Calculated properties

We ran r2SCAN+DMFT at 600 K with a fixed double counting on Fe2ErGe2 (I4/mmm) (remark: 4f levels left out) and found that its daylight transmittance of a metal's 10 nm film by DMFT is 28 %, its paramagnet's gap in DMFT's optics is 0.0 eV, its weight of the conductivity under 0.5 eV by DMFT, as a share of the bands' is 68 %, its absorption coefficient at 5000 nm by DMFT is 22.8 per μm, its reflectance at 5000 nm by DMFT is 80 % and its solar absorptance of a flat surface by DMFT is 48 %. In experiments on Fe2ErGe2 (I4/mmm), the band gap is 0 eV (metallic, no gap).
We ran r²SCAN on Sr$_{2}$CuSi$_{3}$ (Fmmm) and found that its product of λ and the phonons' mean square energy in r2SCAN, with any correction for spin-orbit coupling is 79 meV² and its logarithmic mean energy of the phonons that couple in r2SCAN, with any correction for spin-orbit coupling is 22.0 meV.
We ran PBEsol with the coupling to phonons on Ti$_{2}$V$_{3}$C$_{5}$ (C2/m) and found that its Sommerfeld coefficient γ is 16.24 mJ/(mol K²).
When BeGa$_{2}$O$_{4}$ (Pnma) is calculated with r2SCAN+U, the share of the heat-carrying phonons' scattering that is by four-phonon collisions at 300 K by the Boltzmann equation in r2SCAN+U is 5.0 %.
When PdCu7 (Fm-3m) is calculated with r²SCAN, the bulk modulus is 166 GPa.
When Y$_{2}$MoO$_{3}$(SeO$_{3}$)$_{3}$(01$\bar{2}$) surface (P$\bar{1}$) is calculated with r2SCAN+rVV10, the surface energy is 0.66 J/m2.
We ran r2SCAN, for one domain at 0 K on CaNd$_{2}$ZrN$_{4}$ (Fmm2) and found that its size of the longitudinal piezoelectric coefficient d along c is 10.4 pC/N.
We ran r2SCAN+U on MnPt$_{3}$O$_{6}$ (Cmmm) and found that its computed band gap is 0.49 eV.
When Ga$_{2}$Te$_{3}$ (Cc) is calculated with r2SCAN+rVV10, the bulk modulus is 31 GPa.
We ran the Boltzmann equation for a metal (on r2SCAN's electron-phonon coupling, with PBEsol's spin-orbit correction) on TiTc2Bi (Fm-3m) (spin-orbit: if heavy) and found that its phonon-limited resistivity at 300 K is 16.13 μΩ cm, its phonon-limited resistivity at 300 K along the best direction in r2SCAN, with any correction for spin-orbit coupling is 16.13 μΩ cm, its ratio of the highest to the lowest resistivity by direction in r2SCAN, with any correction for spin-orbit coupling is 1.00, its mean free path of electrons at 300 K in r2SCAN, with any correction for spin-orbit coupling is 8.5 nm, its Drude lifetime of the electrons at 300 K in r2SCAN, with any correction for spin-orbit coupling is 19.0 fs and its resistivity at 300 K of a square wire 8 nm wide in r2SCAN, with any correction for spin-orbit coupling is 29.2 μΩ cm.
When KPrTe$_{2}$ (R$\bar{3}$m) is calculated with r2SCAN+rVV10, the shear modulus is 19 GPa and the Young's modulus is 46 GPa.
When C-type Sc$_{2}$O$_{3}$ is calculated with r²SCAN, the shear modulus is 87 GPa and the Young's modulus is 225 GPa. In the lab, it shows a shear modulus of 90 GPa (cubic, 293 K) and a Young's modulus of 225 GPa (ceramic).
We ran GGA-PBEsol on Zr$_{2}$Ge(211) surface (I4/mcm) and found that its work function is 4.08 eV.
We ran Boltzmann equation in r2SCAN on MgBeSi2As4 (I-4) and found that its share of the lattice thermal conductivity that is tunnelling between modes at 300 K by the Boltzmann equation in r2SCAN is 0.31 %, its ratio of the best direction's lattice thermal conductivity to the worst's at 300 K by the Boltzmann equation in r2SCAN is 1.00, its lattice thermal conductivity in its worst direction at 300 K by the Boltzmann equation in r2SCAN is 30.54 W/(m K), its mean width of the phonons, as a share of their frequency, at 300 K by the Boltzmann equation in r2SCAN is 0.41 % and its mean lattice thermal conductivity at 300 K by the Boltzmann equation in r2SCAN is 30.61 W/(m K).
When ThOTe (P4/nmm) is calculated with r2SCAN+rVV10, the bulk modulus is 86 GPa.
We ran Boltzmann equation in the hybrid HSE06 on Ti(SeO3)2 (P21/c) (temperature: 300) and found that its mean lattice thermal conductivity in HSE06 at 300 K is 2.47 W/(m K), its lattice thermal conductivity in its worst direction at 300 K by the Boltzmann equation in HSE06 is 2.01 W/(m K), its ratio of the best direction's lattice thermal conductivity to the worst's at 300 K by the Boltzmann equation in HSE06 is 1.59, its mean width of the phonons, as a share of their frequency, at 300 K by the Boltzmann equation in HSE06 is 3.11 % and its share of the lattice thermal conductivity that is tunnelling between modes at 300 K by the Boltzmann equation in HSE06 is 15.66 %.
When SmPtGe (Pnma) is calculated with anisotropic Eliashberg theory in PBEsol, the superconducting temperature by anisotropic Eliashberg theory is 1.5 K.
When SrBiFeTiO$_{6}$ (R3) is calculated with Meep, on r2SCAN+U with the gap of HSE06, the wire-grid extinction ratio at 248 nm is 23.5 dB and the wire-grid transmittance at 248 nm is 46 %.
When Hf$_{2}$CdN (P6$_{3}$/mmc) is calculated with r²SCAN, the density is 11.97 g/cm³, the cohesive energy is 5.66 eV/atom and the states at Fermi level is 0.333 per eV per atom.
We ran r2SCAN+rVV10 on Sr$_{4}$SiAs$_{4}$ (P$\bar{4}$3n) and found that its lattice thermal conductivity along a at 300 K by the Boltzmann equation in r2SCAN is 2.24 W/(m K), its lattice thermal conductivity along b at 300 K by the Boltzmann equation in r2SCAN is 2.24 W/(m K), its lattice thermal conductivity along c at 300 K by the Boltzmann equation in r2SCAN is 2.24 W/(m K), its free path beyond which half of the heat is carried at 300 K by the Boltzmann equation in r2SCAN is 67.4 nm, its mean lattice thermal conductivity with one isotope of each element at 300 K by the Boltzmann equation in r2SCAN is 2.24 W/(m K) and its share of the heat-carrying phonons' scattering that is by four-phonon collisions at 300 K by the Boltzmann equation in r2SCAN is 3.0 %.
When Na$_{4}$Sn (I4/m) is calculated with linear response in PBEsol, with spin-orbit coupling, the electron-phonon coupling λ, with spin-orbit coupling is 0.17.
We ran GW (G₀W₀@HSE06) on In$_{2}$SnSe (I$\bar{4}$2d) (start: HSE06) and found that its computed band gap is 0.26 eV.
When AcAs (Fm$\bar{3}$m) is calculated with r²SCAN, the lattice thermal conductivity in its best direction at 300 K by the Boltzmann equation in r2SCAN is 10.07 W/(m K).
We ran Boltzmann equation in r2SCAN+U on LiMnVO$_{4}$ (Cmcm) and found that its share of the lattice thermal conductivity that is tunnelling between modes at 300 K by the Boltzmann equation in r2SCAN+U is 6.77 % and its mean width of the phonons, as a share of their frequency, at 300 K by the Boltzmann equation in r2SCAN+U is 4.23 %.
We ran r²SCAN on Ir$_{2}$HfSi (Cmcm) and found that its density is 16.03 g/cm³, its energy above competing phases is 23 meV/atom, its cohesive energy is 7.32 eV/atom and its states at Fermi level is 0.573 per eV per atom.
When Sc$_{5}$Tc (C2/m) is calculated with r2SCAN, with independent particles, the film's extinction coefficient k at 193 nm is 1.58, the film's refractive index n at 193 nm is 0.97 and the thickness for an optical density of 3 at 193 nm is 72 nm.
We ran r2SCAN+rVV10 on NaBa$_{2}$O (Cmme) and found that its least plasma energy over polarisations is 2.11 eV, its ratio of the second-greatest to the greatest of the three principal plasma energies is 0.90, its share of sunlight that a flat surface absorbs is 46 %, its transmittance of daylight through a film 200 nm thick is 0.00 %, its plasmonic quality −ε1/ε2 at 555 nm is 0.82 and its reflectance at 555 nm is 45 %.
When BaLuAgSe3 (Cmcm) is calculated with HSE, the computed least direct gap is 2.38 eV.
We ran r²SCAN on Mn$_{3}$Au$_{5}$ (C2/m) and found that its bulk modulus is 126 GPa.
When AgGaSnS$_{4}$ (I$\bar{4}$) is calculated with r²SCAN, the magnetic moment is 0.00 μB/atom.
We ran r²SCAN on the (101) surface of Cu2MgGeTe4 (I-42m) and found that its surface energy is 0.42 J/m2.
When V$_{2}$ZnC MAX phase is calculated with r²SCAN, the bulk modulus is 176 GPa.